MgPtPd2 (P4/mmm) by DFT-r2SCAN → unit-cell edge length a 3.952 Å, c-axis length 3.889 Å, theoretical density 11.82 g/cm^3, average nearest-neighbor distance ⟨dNN⟩ 2.772 Å
hexagonal SiSn (P-6m2, hexagonal), -1% biaxial strain in the (0001) plane by DFT-r2SCAN → unit-cell edge length a 4.190 Å, c-axis length 7.016 Å, theoretical density 4.570 g/cm^3, average nearest-neighbor distance ⟨dNN⟩ 2.475 Å, minimum first-shell distance around Si 2.365 Å, longest Si–X distance (X = first-shell neighbor) 2.584 Å
tetragonal Ba2HfS2Se2 (I4/mmm, tetragonal) by DFT-HSE06 → unit-cell edge length a 4.960 Å, c-axis length 16.41 Å, theoretical density 5.556 g/cm^3, average nearest-neighbor distance ⟨dNN⟩ 2.756 Å, minimum first-shell distance around S 2.480 Å, longest S–X distance (X = first-shell neighbor) 2.480 Å
α-GeTe (R3m, rhombohedral), at 1.5 GPa by DFT-r2SCAN → unit-cell edge length a 4.158 Å, c-axis length 10.73 Å, theoretical density 6.210 g/cm^3, average nearest-neighbor distance ⟨dNN⟩ 2.806 Å, minimum first-shell distance around Te 2.806 Å, longest Te–X distance (X = first-shell neighbor) 3.205 Å; vs experiment: GeTe (R3m) at ambient pressure: a = 4.16, c = 10.677 Å (powder XRD), density 6.14 g/cm³
cubic AuAgCuZn (F-43m, cubic) by DFT-r2SCAN → unit-cell edge length a 6.202 Å, theoretical density 12.08 g/cm^3, average nearest-neighbor distance ⟨dNN⟩ 2.686 Å
rhombohedral In2Ga3PAs4 (R3m, rhombohedral) by DFT-r2SCAN → unit-cell edge length a 4.103 Å, c-axis length 50.38 Å, theoretical density 5.219 g/cm^3, average nearest-neighbor distance ⟨dNN⟩ 2.461 Å
tetragonal HfAg (P4/nmm, tetragonal) by DFT-PBEsol → unit-cell edge length a 3.397 Å, c-axis length 6.495 Å, theoretical density 12.69 g/cm^3, average nearest-neighbor distance ⟨dNN⟩ 2.852 Å
orthorhombic BaCaIrAgN (Imma, orthorhombic) by DFT-r2SCAN → unit-cell edge length a 7.535 Å, cell parameter along the b axis 7.617 Å, c-axis length 7.804 Å, theoretical density 7.289 g/cm^3, average nearest-neighbor distance ⟨dNN⟩ 2.511 Å, minimum first-shell distance around Ag 3.314 Å